Computed values

At the r²SCAN+rVV10 level, InGaAsP [R3m] shows an energy separation between the two highest valence bands of 0.00 eV.

According to r2SCAN, Al7 Au3 Pr1 [R-3c, no. 167] has an average Bader charge of Pr of 1.51 e, an average Bader charge of Au of -3.49 e and an average Bader charge of Al of 1.28 e.

At the r2SCAN level, Mg1 Ni6 P4 [P-6m2, no. 187] shows a width of the energy range where the principal components of Re ε differ in sign of 0.00 eV and a mean ε2 over 800–2500 nm (interband only, no Drude term) of 44.

According to r2SCAN, B2 Co5 Hf2 Zn1 [P4/mbm, no. 127] has a (ρλ)_max (worst transport axis) of 156 ×10⁻¹⁶ Ω m².

According to r²SCAN+U, Cr1 Mg1 O3 [Pnma, no. 62] has a net magnetization of 0.40 μ_B/atom.

At the r²SCAN+SOC level, As4 Ga3 K3 [Pnna, no. 52] shows a band gap E_g including spin-orbit coupling (r2SCAN) of 1.46 eV.

According to r2SCAN, Al2 In1 Y4 Zn1 [R-3m, no. 166] has a R(450 nm) of 58 %, a R(550 nm) of 58 %, a R(633 nm) of 60 % and a R(650 nm) of 60 %.

At the r²SCAN shifted to the HSE06 gap level, RbIO4 [I41/a] shows a refractive index at 589 nm (E ⊥ c) of 1.72 and a refractive index n in the crystallographic c direction at λ = 589 nm of 1.71. As measured, it has a refractive index of 1.603 (powder, at 589 nm, in the basal plane, grain immersion in white light) and a refractive index of 1.621 (powder, at 589 nm, along c, grain immersion in white light).